Calculated properties

monoclinic GeO$_{2}$ [Cc], (010) surface plane, 13.4 Å thick / HSE06 (remark: doubtful: the cells may differ in a second way, such as a distortion that only some of them made, so their differences needn't come from the stated change) / calculated band gap: 4.18 eV; vs measured: bulk GeO2 (rutile, P42/mnm): band gap = 4.68 eV (10 K, optical absorption)
tetragonal Hf$_{2}$Ir [I4/mmm] / r²SCAN / calculated band gap: 0.00 eV
trigonal Co$_{2}$AuCu$_{3}$Sn$_{6}$ [P312] / LDA / calculated band gap: 0.00 eV
tetragonal Mo$_{4}$Cr [I4/m] / HISS / calculated band gap: 0.00 eV
monoclinic TaMoReS$_{6}$ [Cm] / BEEF-vdW / calculated band gap: 0.72 eV
MgCd2HgSeTe3 [P1] / HSE06 / calculated band gap: 1.22 eV
YIr2P2, (100) film, about 8 Å thick (on the ordered crystal's own axes), with Rh for the outermost Ir / HSE06 / calculated band gap: 0.00 eV
orthorhombic BaSrB$_{2}$F$_{10}$ [Imm2] / GW (G₀W₀@HSE06) / calculated band gap: 11.30 eV
CsAuSe3 [C2/c] / HISS / calculated band gap: 2.53 eV
SrScP, film with its surfaces parallel to the (100) planes, ca. 10 Å thick, in the ordered crystal's own setting, outermost Sc sites occupied by Y / HSE12s+SOC / calculated band gap: 0.00 eV
monoclinic RhCuSe$_{4}$ [P2/m], (100) surface plane, 14.4 Å thick / HSE06 / calculated band gap: 0.00 eV
beta-CuI [P$\bar{3}$m1] / HSE06+D3 / calculated band gap: 2.94 eV; vs measured: CuI (F-43m): band gap = 2.95 eV